Calculated properties

GGA-PBE run on Al2AsP (P3m1, #156) (remark: without LO-TO splitting) finished: top zone-centre optical mode = 404 1/cm
GFN1-xTB (tight binding) run on AsB2N (C2/m, #12), biaxially strained by -3% in the (001) plane, cell otherwise fixed finished: mean density of states in a window of roughly ±0.2 eV centred on E_F = 0.086 states/eV per atom, strain energy E_s = 20.02 meV per atom, average of the two in-plane principal stresses (tension taken as positive) = -11.36 GPa
SCAN run on LaYTi2O6 (Pm) finished: net spin moment = 0.2 μB/atom
r²SCAN run on InNaO (indium sodium oxide) (P4/mmm, #123), biaxially strained by +2.4% in the (001) plane, cell otherwise fixed finished: mean density of states in a window of roughly ±0.2 eV centred on E_F = 0.205 states/eV per atom, average Fermi velocity = 5.862 10⁵ m/s
GGA-PBEsol run on TaNbC2 (tantalum niobium carbide) (P-6m2, #187) finished: volume per atom = 13 Å³ per atom
GGA-PBEsol run on C14 Laves phase Fe2Ti finished: mean density of states in a window of roughly ±0.4 eV centred on E_F = 1.308 states/eV per atom, spin polarization near E_F = -10.09 %, largest atomic spin magnetic moment = 0.909 Bohr magnetons [experiment: ordered moment 1.4 μB (for Fe, the largest, on the 6h site, at 4 K)]
GGA-PBE run on HfTiSi2 (hafnium titanium silicide) (R-3m, #166) finished: c-axis resistivity–mean free path product = 37.66 10⁻¹⁶ Ω m²
PET-OMat-S (machine-learned potential) run on CuPt2FeO4 (copper platinum iron oxide) (C2/m, #12), (010)-plane biaxial strain: +1.5% (remark: doubtful: it relaxed to a cell whose proportions differ from the given one's by over 8%) finished: strain energy E_s = 5.542 meV per atom, average of the two in-plane principal stresses (tension taken as positive) = 5.103 GPa